DFT results

According to DD-RSH-CAM with spin-orbit coupling, alpha-BiB3O6 in C2 has a calculated E_gap of 6.5 eV. Experimentally, it has a band gap of 4.55 eV (single crystal).
According to GGA-PBEsol, URu3C in Pm-3m has a calculated E_gap of 0.0 eV.
At the r²SCAN level, PtSnO4 in P2/m shows a calculated E_gap of 0.4 eV.
At the r2SCAN+rVV10 level, KNa3InBr5 in I4mm shows a calculated E_gap of 1.9 eV.
At the HSE level, Na2WS4 in I-42m shows a calculated E_gap of 2.2 eV.
At the r²SCAN level, YSiH in Pnma shows a calculated E_gap of 0.0 eV.
At the HSE level, ThCO4 in I41/amd shows a calculated E_gap of 5.8 eV.
At the HSE level, anatase-type ZrO2 shows a calculated E_gap of 5.5 eV. In the lab, ZrO2 (phase not stated) shows a band gap of 5.8 eV (gate oxide).